Calculated properties

Formula	Symmetry	Case	Theory	Calculated Eg [eV]	observed
ZrSnO₄	P4̄m2	-	HSE06@PBE	3.12	-
HfZrSn₂S₈	Pm	-1% biaxial strain in the (001) plane	HSE06+D3(BJ)-ATM	1.61	-
LaNbO₄	P4̄m2	-	HSE06	2.76	LaNbO4 (C2/c): optical gap 4.35 eV (from a fit that allows for excitons, at an unstated temperature, by diffuse reflectance, on a powder)
InGaS₂	R3m	-	PBE+D3(BJ)	0.96	-